compound & symmetry & case & theory & computed bandgap [eV] & measured \\
\hline
L12 Pt3Zn & Pm-3m & (111) surface, 4.5 Å film & r2SCAN & 0.00 & - \\
B2 AlIr(110) surface & Pm$\bar{3}$m, no. 221 & 6.3 Å thin film & PBE & 0.00 & - \\
iridium monosilicide & - & film, in (100) orientation,, ~8 Å thick & optB86b-vdW & 0.00 & - \\
SnHf$_2$S$_6$ & C2/m, no. 12 & 2D sheet, 1L & HSE06@PBE & 1.97 & - \\
AlN & - & sheet & PBE+D4 & 3.08 & - \\
InGaZnO4 & R3m & (11-20) surface, 8.2 Å film & vdW-DF-cx & 1.35 & bulk InGaZnO4 (R-3m): band gap 3.27 eV (powder, optical gap) \\
PtFe$_3$ & - & film, in (111) orientation,, ~11 Å thick, outermost Fe replaced by Ru & PBEsol & 0.00 & - \\
Pb$_4$AuCo(100) surface & I422, no. 97 & 6.9 Å thin film & LDA & 0.00 & - \\